{"formula": "Sc2Y2AlN5", "sg": "No. 107", "xc": "PBE", "mass density [g/cm^3]": 4.840, "mean nearest-neighbor separation [Å]": 2.160, "a-axis lattice constant [Å]": 3.311, "lattice parameter c [Å]": 22.83, "mean Y-site bond distance (CN = 6) [Å]": 2.381}
{"formula": "14H-SiC", "case": "-3.6% (0001) biaxial strain", "xc": "PBE", "conduction-band effective mass [m₀]": 0.53, "experiment": "unstrained SiC (α, wurtzite, P63mc): electron mass = 0.6 m_e"}
{"formula": "NbMoS2Se2", "sg": "No. 187", "xc": "PBE+D3(BJ)", "mass density [g/cm^3]": 5.941, "mean nearest-neighbor separation [Å]": 2.499, "a-axis lattice constant [Å]": 3.277, "lattice parameter c [Å]": 12.35, "mean Nb-site bond distance (CN = 6) [Å]": 2.569}
{"formula": "PtNi3Ge2Si2", "sg": "No. 6", "xc": "PBEsol", "average volume per atom [Å³ per atom]": 13.3}
{"formula": "CaMnBi2", "sg": "No. 119", "case": "uniaxial strain ∥ [100]: +3%", "xc": "PET-OMat-S (machine-learned potential)", "average volume per atom [Å³ per atom]": 28.2, "experiment": "unstrained CaMnBi2 (P4/nmm): volume = 28.05 Å³/atom (diffraction)"}
{"formula": "rock-salt VH", "sg": "No. 225", "xc": "SevenNet-0 (machine-learned potential)", "formation enthalpy [eV/atom]": -0.21}
{"formula": "Mn3C", "sg": "No. 63", "case": "P = 6 GPa", "xc": "PBE", "remark": "doubtful", "near-Fermi-level density of states (DOS, window half-width ≈ 0.2 eV) [states/eV per atom]": 1.101}
{"formula": "ordered InP0.5As0.5", "sg": "No. 216", "xc": "LAK", "remark": "doubtful: it includes the strain energy of another functional's geometry", "E − E(R3m ordering) [meV/atom]": 0.642}
{"formula": "IrAgRuAl9", "sg": "P4mm", "xc": "MACE-MPA-0 (machine-learned potential)", "VRH shear modulus G [GPa]": 26.06, "aggregate Young's modulus Y (VRH) [GPa]": 73.20, "single-crystal elastic constant C11 [GPa]": 175.8, "single-crystal elastic constant C12 [GPa]": 101.7, "single-crystal elastic constant C13 [GPa]": 104.5, "single-crystal elastic constant C33 [GPa]": 176.1}
{"formula": "YScAlN3", "sg": "No. 44", "xc": "HSE06", "calculated Eg^dir [eV]": 2.290}
{"formula": "HfSnSi2O8", "sg": "Immm", "xc": "PBE0@PBE", "calculated band gap Eg [eV]": 5.19}
{"formula": "ScAlO3", "sg": "No. 8", "xc": "r²SCAN", "static εr": 18.0}